Calculated properties

Task: estimate the TPSS result for intermetallic RuIr (space group #187) (-2.4% biaxial strain in the (0001) plane).
Answer: calculated energy band gap 0.00 eV

Q: What does LDA give for MnP-type CrP (space group Pnma) (-0.75% biaxial strain in the (001) plane)?
A: The average DOS within approximately ±0.2 eV of the Fermi level is 0.796 states/eV per atom, the energy relative to the unstrained structure is 1.784 meV atom⁻¹ and the average of the two in-plane principal stresses (tension taken as positive) is -3.296 GPa.

Task: estimate the PBEsol result for Ru4Ge3Pb (space group #146).
Answer: formation energy per atom -0.05 eV per atom

Task: estimate the PBE result for BaBi2HfO6 (barium bismuth hafnium oxide) (space group #155).
Answer: hole conductivity effective mass (directional harmonic mean) 0.551 m_e

Q: What does PBEsol give for Mn2NiS2Se (space group P3m1) (-1% biaxial strain in the (11-20) plane) (remark: doubtful)?
A: The volume per atom is 14.9 Å^3/atom.

Task: estimate the r²SCAN result for Ge3Pb5O8 (space group #44).
Answer: electron effective mass 0.36 m_e

Experiment gives Ta (Im-3m) a volume of 18.06 Å³/atom (diffraction).
Task: estimate the MS2 result for bcc Ta.
Answer: volume per atom 17.6 Å^3/atom

Q: What does SevenNet-0 (machine-learned potential) give for Hf3ZrS8 (hafnium zirconium sulfide) (space group #25)?
A: The volume per atom is 20.5 Å^3/atom.

In experiments on unstrained FeAs (Pnma), the band gap is 0 eV (metallic, no gap).
Q: What does LDA give for westerveldite (FeAs) (-1.2% biaxial strain in the (010) plane)?
A: The calculated energy band gap is 0.00 eV.

Q: What does PBE+D3(BJ) give for In3GaSe2S2 (space group P3m1) (-1.2% biaxial strain in the (0001) plane)?
A: The electron effective mass is 0.13 m_e.

Task: estimate the LDA result for LaYS3 (lanthanum yttrium sulfide) (space group #156).
Answer: volume per atom 23.5 Å^3/atom

Q: What does LDA give for LaP3O8 (space group #8) (remark: doubtful: it includes the strain energy of another functional's geometry)?
A: The formation energy per atom is -2.38 eV per atom.